Formula  Symmetry  System  Method  Remark  Result  lab value
tetragonal RuSrPF  P4/nmm  (100) surface plane, thickness t = 4.0 Å  DFT-HSE06  -  ionisation energy 4.2 eV  -
orthorhombic Al2CuPd6  Fmmm  -  HSE12s  -  computed bandgap 0.0 eV  -
tetragonal Hg2Cd3S4Se  I-4m2  -  DFT-PBEsol  without LO-TO splitting  ω_max(Γ) 279 1/cm  -
monoclinic GaLa3O  C2/m  (110) surface plane, thickness t = 12.4 Å  r2SCAN+D3(BJ)-ATM  -  N(E) within ~0.2 eV of EF 0.804 states/eV per atom  -
triclinic In3Cu8Hf  P1  neutral Cu_{In} (next to 12 Cu and 4 In), supercell of 36 atoms  DFT-r2SCAN  -  average nearest-neighbor outward relaxation at the defect site -0.052 Å; largest displacement magnitude among host-lattice atoms 0.159 Å  -
hexagonal Pb3AgLa5  P63/mcm  -  DFT-r2SCAN  -  a 9.847 Å; c 6.995 Å  a = 9.774, c = 6.89 Å (powder X-ray diffraction)
orthorhombic Al2O3  Cmc21  -  optB88-vdW  -  computed bandgap 4.3 eV  Al2O3 (hR10, R-3c): band gap = 8.7 eV (ceramic, >99% purity)
cubic IrBaP  P213  B_{P}, 1 of 8 replaced  DFT-PBEsol  -  N(E) within ~0.4 eV of EF 0.441 states/eV per atom  -
Mo2Ta5  -  (0001) surface slab, ~13 Å thick ({111} of the parent cubic lattice)  DFT-HSE06  -  N(E) within ~0.2 eV of EF 0.933 states/eV per atom  -
orthorhombic AlInB2P4  Pmm2  Mg_{In}, 1 of 4 replaced  DFT-HSE06  -  computed energy separation between the highest filled and lowest empty states 0.000 eV  -
cubic CoIrZrSc  F-43m  -  PET-OMat-S (machine-learned potential)  -  volume per atom 17 Å³ per atom  -
wurtzite-derived Zn2SbN3  Cmc21  -  DFT-r2SCAN  -  computed bandgap 0.6 eV  Zn2SbN3 (alloy, P63mc): band gap = 1.55 eV (film, 4.25 K, near-band-edge photoluminescence)
rhombohedral AgPd2Y4  R-3m  In_{Pd}, 1 of 8 replaced  HISS  -  N(E) within ~0.4 eV of EF 0.564 states/eV per atom  -
monoclinic BiYO4  C2/c  -  DFT-r2SCAN  -  effective mass of electrons 0.36 m₀  -
RhCuSe4  P2/m  (100) surface, 9.6 Å film  DFT-HSE06  -  computed bandgap 0.0 eV  -
monoclinic CrLa2O6  C2/c  N_{O} (site 3 of 3), 1 of 24 replaced  DFT-PBEsol  -  total spin moment per cell 1 Bohr magnetons; largest local magnetic moment (spin contribution) 0.732 Bohr magnetons  -
triclinic Co4Zr3Hf3Sc4  P-1  -  DFT-HSE06  doubtful: it includes the strain energy of another functional's geometry  mixing enthalpy with respect to C2/m Sc2Zr3Co2 and C2/m Sc2Hf3Co2 -0.221 meV atom⁻¹  -
W4B3  -  (010) surface slab, roughly 8 angstroms thick  DFT-PBEsol  -  a 4.675 Å; unit-cell edge length b 11.31 Å; average nearest-neighbor distance 2.041 Å; thickness between the outermost atoms 6.483 Å  -
tetragonal Rh5HfY4  P4/mmm  (110) surface plane, thickness t = 4.7 Å  DFT-r2SCAN  -  E_vac − EF 3.4 eV  -
Y2CN2O2  P63/mmc  neutral O interstitial, 42-atom cell  DFT-r2SCAN  -  computed widest gap in the density of states around EF 3.445 eV; computed energy separation between the highest filled and lowest empty states 3.445 eV  -
cubic NiFr2Cl6  Fm-3m  (110) surface plane, thickness t = 10.9 Å  HISS+SOC  -  ionisation energy 8.1 eV  -
tetragonal NiMnSrAs2  I-4m2  Co_{Mn}, 1 of 5 replaced  DFT-r2SCAN  -  N(E) within ~0.4 eV of EF 0.537 states/eV per atom; spin polarization ratio near the Fermi energy 18.59 %; total spin moment per cell 16.86 Bohr magnetons; largest local magnetic moment (spin contribution) 3.752 Bohr magnetons  -
trigonal CoSnMgF6  P312  -  DFT-HSE06  -  largest local magnetic moment (spin contribution) 2.736 Bohr magnetons  -
monoclinic BiSnAs3S7  Cm  -  DFT-PBEsol  -  density 4.932 g/cc; average nearest-neighbor distance 2.492 Å; a 13.54 Å; unit-cell edge length b 3.723 Å; c 10.68 Å; cell angle beta (conventional cell) 103.5 deg  -
MoWSeTe3  -  neutral V_{Te} (site 1 of 3) in a sheet, 36-atom supercell, referenced to the pure elements  DFT-PBEsol  -  E_form 2.4 eV  -
monoclinic K5H3F2  C2/m  (010) surface plane, thickness t = 3.8 Å  DFT-HSE06  -  ionisation energy 4.0 eV  -
YB2C  Pbam  N substituting for B (next to 1 B and 2 C), 1 in 16  DFT-HSE06  -  substitution energy 1.8 eV  -
monoclinic Al2Zn4Sc3  C2/m  -  DFT (LDA)  doubtful: it includes the strain energy of another functional's geometry  enthalpy of formation -0.4 eV per atom  -
monoclinic Ta3Zr2Ge4  P21/c  (010) surface plane, thickness t = 6.9 Å  BEEF-vdW  -  N(E) within ~0.2 eV of EF 0.712 states/eV per atom  -
tetragonal TlIr2U2  P4/mbm  -  EV93  -  magnetic moment per atom 0.6 Bohr magnetons per atom  -
monoclinic AgH3NBr  P21/m  Pb_{Ag}, 1 of 8 replaced  revTPSS  -  total spin moment per cell 1 Bohr magnetons; largest local magnetic moment (spin contribution) 0.257 Bohr magnetons  -
monoclinic BiSBr  P21/m  neutral V_{Bi}, supercell of 24 atoms  TASK  -  total spin moment per cell 1 Bohr magnetons; largest local magnetic moment (spin contribution) 0.264 Bohr magnetons  -